{"formula": "CsNa2Au3Sb2", "sg": "R-3m", "xc": "HSE06", "atomic volume [Å³/atom]": 29}
{"formula": "barium thiocyanate (Ba(SCN)2)", "sg": "C2/c", "xc": "r2SCAN", "atomic volume [Å³/atom]": 22, "experiment": "volume 21.29 Å³/atom (diffraction)"}